First-principles data

According to DFT-PBE, TiFe3Co2 in Cmmm (remark: doubtful) has a density of states within about 0.2 eV of the Fermi level of 0.767 states/eV per atom, a spin polarisation near the Fermi level of -42.67 % and a largest spin moment on one atom of 2.425 μB. At the PBE+U level, Bi2TiAlO6 in P4/mmm shows a density of states at the Fermi level of 0.318 states/eV per atom. At the DFT-r2SCAN level, CsRbPb2Cl6 in P4/mmm (remark: doubtful: it includes the strain energy of another functional's geometry) shows an energy of formation of -1.7 eV per atom. At the DFT-PBE level, PdAu3Sn in P3m1 (under biaxial strain of -1.5% in the (0001) plane) (remark: doubtful) shows an energy relative to the unstrained cell of 3.792 meV/atom. At the PET-OMAD-S (machine-learned potential) level, Y2ScInN4 in R-3m shows a volume of 13 Å³ per atom. At the DFT-r2SCAN level, SrPbTi2O6 in Pmm2 (+4.5% shear strain between [001] and [100]) shows a lowest optical phonon at the zone centre (negative if imaginary) of 68.55 cm⁻¹, a mean electronic relative permittivity of 5.753 and a long-wavelength refractive index (mean over directions) of 2.398. When Pb0.5Sr0.5TiO3 (alloy) is measured, the refractive index is 2.27 (film, at 532 nm). According to DFT-PBEsol, LaAgO3 in Pm-3m has a volume of 13 Å³ per atom. At the PW91 level, In2AlAs3 in I-4m2 shows a volume of 27 Å³ per atom. According to MACE-MPA-0 (machine-learned potential), GaAl3O6 in R-3 (R-3 configuration, 50% heteroatomic pairs) has a volume of 9 Å³ per atom. At the DFT (LDA) level, half-Heusler ErNiBi shows a calculated band gap of 0.0 eV. According to DFT-PBE, AuCu5Sn6 in C2/m (under biaxial strain of +3% in the (010) plane) has a density of states within about 0.4 eV of the Fermi level of 0.395 states/eV per atom, an energy relative to the unstrained cell of 10.79 meV/atom and a mean in-plane stress, positive in tension of 2.831 GPa. According to DFT-PBE, Pt2Ni6GeSi7 in Pm (under 15 GPa pressure) has a volume of 12 Å³ per atom. At the DFT-r2SCAN level, HfWTi2O8 in Imm2 (uniaxially strained by -2.4% along [010]) shows a net moment of 0.2 μB per atom. At the RPBE level, B2 NiMn shows a net moment of 2.2 μB per atom. According to DFT-r2SCAN, sodium bismuth fluoride in R-3m has a volume of 15 Å³ per atom. According to PET-OMat-S (machine-learned potential), rock-salt titanium nitride (under biaxial strain of +1.5% in the (001) plane) has a lowest optical phonon at the zone centre (negative if imaginary) of 447.6 cm⁻¹. According to DFT-PBE, rutile GeO2 in P42/mnm (-3% uniaxial strain along [001]) has a volume of 10 Å³ per atom. Experimentally, unstrained GeO2 (P42/mnm) has a volume of 9.23 Å³/atom (diffraction). At the DFT-PBEsol level, Y2TiO5 in Cmcm shows a hole mass (harmonic mean over directions) of 1.535 m_e. At the DFT-PBEsol level, Zn2SSe in Pmn21 (+1.6% biaxial strain parallel to (010), zero out-of-plane strain) shows an energy relative to the unstrained cell of 5.310 meV/atom and a mean in-plane stress, positive in tension of 2.477 GPa. According to DFT-PBE, TiC3O8 in C2/m (remark: doubtful) has a lattice constant a of 10.01 Å, a lattice constant c of 4.975 Å and a β of the conventional cell of 94.59 °. According to SevenNet-l3i5 (machine-learned potential), zirconium nitride in P63/mmc (uniaxially strained by -1% along [0001]) has an energy relative to the unstrained cell of 1.504 meV/atom and a uniaxial stress, positive in tension of -3.934 GPa. At the r²SCAN+rVV10 level, Cr6GaBi in P-6m2 (remark: doubtful: it includes the strain energy of another functional's geometry) shows an energy of formation of 0.6 eV per atom. At the GFN1-xTB (tight binding) level, GeSi4 in R-3m (under biaxial strain of -1.5% in the (0001) plane) shows an energy relative to the unstrained cell of 5.652 meV/atom and a mean in-plane stress, positive in tension of -2.751 GPa. At the DFT-PBE level, Cs2BiAsO4 in C2 shows a mean electron mass of 0.88 electron masses.